1. SrAuBi (P-6m2), (11-20) surface, 14.3 Å film: HSE calculated band gap 0.00 eV
2. CuIrBa2O6 (Fm-3m), cobalt incorporated on the copper sublattice, 1 out of 4: GGA-PBEsol (remark: doubtful) density of states within about 0.4 eV of the Fermi level 0.656 states/eV per atom, spin polarisation near the Fermi level -9.16 %, net spin moment of the cell 9.287 μB, largest spin moment on one atom 2.694 μB
3. kesterite SnZnCu2Se4, aluminum incorporated on the copper sublattice (site 1 of 2), 1 out of 8: PET-OMAD-S+D3(BJ) (machine-learned potential) substitution energy -0.20 eV
4. NiAs-type AlP (P63/mmc), In substituting for Al, 1 in 18: HSE density of states within about 0.4 eV of the Fermi level 0.136 states/eV per atom
5. IrKCs2F6 (Fm-3m): GGA-PBEsol lowest optical phonon at the zone centre (negative if imaginary) 52.90 cm⁻¹
6. In3Sc2YN6 (P4mm), neutral indium-on-yttrium antisite, vs. pure elements, 48 atoms/cell: r²SCAN formation energy 3.88 eV
7. MoNi14Ga (P4/mmm), Cu substituting for Ni (site 1 of 5), 1 in 28: r²SCAN lattice constant a 4.993 Å, lattice constant c 7.022 Å, mean distance from the doped site to its 12 nearest neighbours 2.490 Å, change in volume per atom 0.124 %
8. Zn2MgSSe2 (I-4m2), neutral sulfur-on-magnesium antisite, 54-atom host supercell: HSE calculated widest gap near the Fermi level 2.013 eV, calculated gap between filled and empty levels 2.013 eV
9. MoTa2Ti6(0001) (P-3), 8.4 Å thin film: GGA-PBEsol (remark: doubtful: the cells may differ in a second way, such as a distortion that only some of them made, so their differences needn't come from the stated change) density of states within about 0.2 eV of the Fermi level 1.497 states/eV per atom
10. In6Pt (P4/mmm), iron incorporated on the platinum sublattice, 1 out of 4: GGA-PBEsol substitution energy 1.85 eV
11. SnPd5 (R32), neutral tin-on-palladium antisite (next to 10 Pd and 2 Sn), 24-atom host supercell: HSE density of states within about 0.4 eV of the Fermi level 0.375 states/eV per atom
12. Al4Te4BrClI2 (P1): r2SCAN+D3(BJ) volume 35.3 Å³ per atom
13. Ge2Si (Pmm2), neutral silicon-on-germanium antisite (site 8 of 8), 48-atom cell, Si-rich growth conditions: r²SCAN formation energy 0.03 eV
14. ScAl2Si2 (P-3m1): r²SCAN formation energy -0.33 eV per atom
15. CoZrC (P-62m): LDA density of states within about 0.2 eV of the Fermi level 0.766 states/eV per atom, spin polarisation near the Fermi level 4.26 %, largest spin moment on one atom 0.455 μB
16. CrNb2Ta3C6 (P3m1), nickel incorporated on the chromium sublattice, 1 out of 4: HSEsol (remark: doubtful: the cell isn't fully relaxed) density of states within about 0.4 eV of the Fermi level 0.227 states/eV per atom, spin polarisation near the Fermi level -7.88 %, net spin moment of the cell 9.114 μB, largest spin moment on one atom 2.394 μB
17. CuTi2Bi3 (P-4m2): LDA density of states within about 0.4 eV of the Fermi level 0.806 states/eV per atom
18. scheelite VScO4, tellurium incorporated on the vanadium sublattice, 1 out of 4: optB88-vdW net spin moment of the cell 1 μB, largest spin moment on one atom 0.410 μB
19. Cu2AgPS4 (I-42m), manganese incorporated on the copper sublattice, 1 out of 8: vdW-DF-cx net spin moment of the cell 4 μB, largest spin moment on one atom 3.615 μB
20. ZrTeS2 (Pm): LAK (remark: doubtful: it includes the strain energy of another functional's geometry) formation energy -1.08 eV per atom
21. RbLiPdF6 (P312), (11-20) surface, 5.2 Å film: PET-MAD-S 1.6 (machine-learned potential) surface energy 0.89 J/m²
22. Pb2ScNaO6 (R3): SCAN calculated widest gap near the Fermi level 1.235 eV, calculated gap between filled and empty levels 1.235 eV
23. Ga2SeS (R3m), two-dimensional crystal, N = 2 layers: rev-vdW-DF2 (remark: doubtful) electron affinity 4.05 eV
24. HRhS2, P substituting for S (4-fold site) in a sheet, 1 in 16: HSE calculated gap between filled and empty levels 0.000 eV
25. Pt4Co, thin (10-11)-oriented layer, slab thickness ca. 7 Å, Miller indices {733} in the underlying cubic lattice, Pd substitution at the outermost Pt positions: r²SCAN work function 5.17 eV
26. CdI2-type SnSe2, molybdenum incorporated on the tin sublattice, 1 out of 9: PET-OMat-S (machine-learned potential) (remark: doubtful: it includes the strain energy of another functional's geometry) substitution energy 0.28 eV
27. V2MgO6 (C2/m): GGA-PBEsol (remark: doubtful: this method may have relaxed the cell to another structure than the given one) lattice constant a 9.893 Å, lattice constant c 6.994 Å; vs experimental value: a = 9.296, b = 3.5, c = 6.741 Å (monoclinic brannerite-type, powder XRD, on the paper's own axes)
28. Al5As3Sb2 (R3m): LDA (remark: doubtful: it includes the strain energy of another functional's geometry) formation energy -0.29 eV per atom
29. Pd7Ag6 (R-3m), (10-11) surface, 13.3 Å film: HSE12s density of states within about 0.2 eV of the Fermi level 0.399 states/eV per atom
30. CaPd2SiP (I4mm), (100) surface, 4.1 Å film: LDA (remark: doubtful) work function 4.11 eV
31. LaTlInBiSe4 (P2/m): rSCAN electron effective mass 0.21 electron masses
32. YSiO (R-3m): r²SCAN hole mass (harmonic mean over directions) 0.786 m_e